Simulation summary

Crystal & Space group & Case & Method & Remark & Result & experiment \\
\hline
K$_5$NaSe$_3$ & P$\bar{6}$2m, #189 & at 3 gigapascals & HSE06@PBE & - & calculated smallest direct gap 1.990 eV & - \\
cubic perovskite PbMoO3 & Pm-3m & - & rev-vdW-DF2 & - & atomic volume 13 Å³/atom & - \\
BrClCsIPb & Pmmm, #47 & - & PBEsol & - & formation energy from the elements -1.4 eV atom⁻¹ & - \\
CoFe$_2$MnNi$_{12}$ & R$\bar{3}$m, #166 & - & PET-OMat-S (machine-learned potential) & - & VRH shear modulus G 92.84 GPa; VRH-averaged elastic modulus E 236.4 GPa; C11 325.5 GPa; C12 112.1 GPa; C13 84.68 GPa; C33 350.3 GPa & - \\
Ta$_7$W & Im$\bar{3}$m, #229 & +1.5% (001) biaxial strain & EAM (force field) & - & atomic volume 18 Å³/atom & - \\
AlCaF$_6$Li & P$\bar{3}$1c, #163 & +0.75% (0001) biaxial strain & PBEsol & - & strain perpendicular to the (0001) plane -0.736 % & - \\
NiO$_3$Sn & R$\bar{3}$, #148 & - & AM05 & doubtful & directionally averaged hole effective mass (harmonic mean) 6.364 mₑ & - \\
Ti2MoN3 & Immm & at 12 GPa & PBE & - & atomic volume 9 Å³/atom & - \\
B$_2$C$_2$CuIn & P$\bar{3}$m1, #164 & at 3 gigapascals & PBEsol & - & lattice parameter along the a axis 2.779 Å; c 8.847 Å; crystal density 6.286 g/cc; mean NN distance 1.931 Å; mean Cu-site bond distance (CN = 18) 2.521 Å & - \\
Co$_4$Cu & Cm, #8 & - & PBEsol & - & atomic volume 11 Å³/atom & - \\
ZrO2 & C2/m & on the lattice of TiO2 & PBE0 & doubtful: a control may not isolate what it is meant to, or may not be quite as described & calculated smallest direct gap 6.366 eV & unstrained ZrO2 (monoclinic, P21/c): smallest direct gap 5.3 eV (electron energy loss spectroscopy) \\
CdGe$_2$O$_6$Zn & R3, #146 & constrained to the CdZnSn$_2$O$_6$ lattice & PBEsol & - & mean NN distance 1.985 Å; mean Ge-site bond distance (CN = 6) 1.995 Å & - \\
HfO$_4$Si & F$\bar{4}$3m, #216 & - & PBE & - & minimum optical phonon frequency ω$_{min}$ at the Γ point (imaginary modes negative) 52.21 1/cm; mean electronic dielectric constant ε$_∞$ 2.233; orientationally averaged refractive index in the long-wavelength limit 1.494; linear birefringence (e-ray index minus o-ray index) 0.000 & HfO4Si (phase not stated): electronic permittivity 3.8 \\
PbS$_5$Sn$_4$ & I4/mmm, #139 & - & r²SCAN & - & crystal density 5.580 g/cc; mean NN distance 2.809 Å; lattice parameter along the a axis 4.133 Å; c 29.36 Å; mean S-site bond distance (CN = 6) 2.927 Å & PbS5Sn4 (montesite): density 5.66 g/cm³ (natural, massive; species status uncertain) \\
HfMg$_4$O$_8$Ti & P222$_1$, #17 & +2.4% (001) biaxial strain & HSE06 & - & calculated smallest direct gap 5.359 eV & - \\
AuCoCu & P3m1, #156 & at 10 gigapascals & PBE & - & atomic volume 13 Å³/atom & - \\
NbSi$_8$Ti$_4$Zr$_3$ & Pmm2, #25 & +1.6% (001) biaxial strain & PBE & - & atomic volume 16 Å³/atom & - \\
Ge$_4$SSe$_2$Te & Pm, #6 & ε_[010] = +4.5%, uniaxial & HSE06@PBE & - & calculated smallest direct gap 0.824 eV & - \\
Fe3Co2Ni & P4/mmm & +1% biaxial strain in the (100) plane & MACE-MPA-0 (machine-learned potential) & - & strain energy E$_s$ 1.339 meV/atom; average in-plane stress (σ$_{xx}$ + σ$_{yy}$)/2 (tensile > 0) 1.882 GPa & - \\
N$_2$NbV & Pmm2, #25 & (001) in-plane biaxial strain of +2.25%, no out-of-plane cell relaxation & r²SCAN & - & DOS within ~0.2 eV of E$_F$ 0.099 states/eV per atom; strain energy E$_s$ 24.48 meV/atom; average in-plane stress (σ$_{xx}$ + σ$_{yy}$)/2 (tensile > 0) 17.08 GPa & - \\
trigonal Se & - & +2.4% (0001) biaxial strain & PET-MAD-S 1.6+D3(BJ) (machine-learned potential) & doubtful: it relaxed to a cell whose proportions differ from the given one's by over 8% & strain energy E$_s$ 1.398 meV/atom; average in-plane stress (σ$_{xx}$ + σ$_{yy}$)/2 (tensile > 0) 0.319 GPa & - \\
TiTa4NbC6 & P3m1 & - & PET-OMat-S (machine-learned potential) & - & atomic volume 11 Å³/atom & - \\
Al$_2$Ni & P$\bar{3}$m1, #164 & - & r²SCAN & - & atomic volume 13 Å³/atom & - \\
RuPtAgAl & P42/mmc & - & PET-OMat-S (machine-learned potential) & - & atomic volume 15 Å³/atom & - \\
SnSi7C4Ge4 & P3m1 & +1.6% biaxial strain in the (0001) plane, other dimensions held & PBEsol & doubtful & strain energy E$_s$ 5.489 meV/atom & - \\
Ca6PBiCl6 & P4/mmm & - & PBE & - & average electron effective mass 0.47 mₑ & - \\
Si$_7$Sn$_3$ & R3m, #160 & -3% (0001) biaxial strain & PBEsol & - & lattice parameter along the a axis 3.954 Å; c 50.83 Å; crystal density 4.000 g/cc; mean NN distance 2.394 Å; minimum first-shell coordination distance d$_{min}$ of Si 2.315 Å; distance from silicon to the furthest atom in its first coordination sphere 2.590 Å & - \\
Sr2ZrTiO6 & P4mm & - & LDA & - & formation energy from the elements -3.6 eV atom⁻¹ & - \\
Ni$_3$Pt & C2/m, #12 & ε_[010] = -1%, uniaxial & PBE & - & magnetization M 0.6 Bohr magnetons per atom & unstrained Ni0.75Pt0.25 (alloy): saturation moment per atom 0.44 μB \\
Co$_2$PtRh & R$\bar{3}$m, #166 & - & LDA & - & calculated bandgap energy 0.0 eV & - \\
Hf$_2$N$_3$Ti & P$\bar{3}$m1, #164 & -3% (0001) biaxial strain & CHGNet 0.3.0 (machine-learned potential) & - & atomic volume 11 Å³/atom & - \\
Zn4GeS6 & Cc & on the lattice of Zn4SiS6 & PBEsol & - & mean NN distance 2.265 Å; mean Ge-site bond distance (CN = 4) 2.162 Å & - \\